First-principles data

r2SCAN predicts that BaZrN2 in R-3m (+1.6% biaxial strain parallel to (10-10), zero out-of-plane strain) (remark: doubtful: the average over energy may be far from the value at the Fermi level itself, and can even change the other way) has a density of states N(E) averaged over approximately EF ± 0.2 eV of 0.071 states/eV per atom. LDA predicts that Sn3Ni2 in P-3m1 has a density of states N(E) averaged over approximately EF ± 0.2 eV of 0.536 states/eV per atom. optB88-vdW gives Sr2CdGeN in P21/m (-3% biaxial strain in the (001) plane) a density of states N(E) averaged over approximately EF ± 0.2 eV of 0.415 states/eV per atom. mBEEF gives YbGa2P2 in P-3m1 a density of states N(E) averaged over approximately EF ± 0.2 eV of 0.248 states/eV per atom. LDA gives A15 Ta3Au in Pm-3n (+2.4% uniaxial strain along [110]) a density of states N(E) averaged over approximately EF ± 0.2 eV of 1.452 states/eV per atom. LDA predicts that Nb2Co3Al in P4/mmm has a density of states N(E) averaged over approximately EF ± 0.2 eV of 0.893 states/eV per atom. LAK gives TiIn2AlO6 in R3 (+2% (0001) biaxial strain) a density of states N(E) averaged over approximately EF ± 0.2 eV of 0.426 states/eV per atom, a near-EF spin polarization of 93.45 % and a largest single-site spin moment (m_max) of 0.779 μ_B. HSE06 gives Sc2SiSe in R-3m (uniaxial [11-20] strain of +3%, laterally clamped) a density of states N(E) averaged over approximately EF ± 0.2 eV of 0.122 states/eV per atom. PBEsol+SOC predicts that Ti3Cu4 in I4/mmm (+2.4% biaxial strain in the (001) plane, other dimensions held) has a density of states N(E) averaged over approximately EF ± 0.2 eV of 0.538 states/eV per atom, a largest single-site spin moment (m_max) of 0.286 μ_B and a largest absolute orbital contribution to an atom's magnetic moment of 0.003 μ_B. In experiments on unstrained Ti3Cu4 (I4/mmm), the ordered moment is 0.17 μB (single crystal, for Ti, 5 K, single-crystal neutron diffraction). mTASK gives LiMgIr4Sn4 in Pmm2 (-1.5% biaxial strain in the (001) plane) a density of states N(E) averaged over approximately EF ± 0.2 eV of 0.331 states/eV per atom. PBEsol gives Zr2AgNi3In2 in P-4m2 (+3% uniaxial deformation along [001]) a density of states N(E) averaged over approximately EF ± 0.2 eV of 0.673 states/eV per atom, a strain energy Es of 2.628 meV per atom and an applied uniaxial stress (σ > 0 for tension) of 1.940 GPa. r2SCAN gives PbSiGe2 in Amm2 (+0.8% uniaxial deformation along [100]) a density of states N(E) averaged over approximately EF ± 0.2 eV of 0.056 states/eV per atom, a strain energy Es of 0.435 meV per atom and an applied uniaxial stress (σ > 0 for tension) of 0.736 GPa. LDA gives IrCu4Al2 in R-3m a density of states N(E) averaged over approximately EF ± 0.2 eV of 0.351 states/eV per atom. TPSS gives tin ditelluride in R-3m a density of states N(E) averaged over approximately EF ± 0.2 eV of 0.483 states/eV per atom. PBEsol gives Y3AuZn2Al3 in P-62m a density of states N(E) averaged over approximately EF ± 0.2 eV of 0.475 states/eV per atom. LDA predicts that CaTl2Bi2 in P63/mmc has a density of states N(E) averaged over approximately EF ± 0.2 eV of 0.288 states/eV per atom.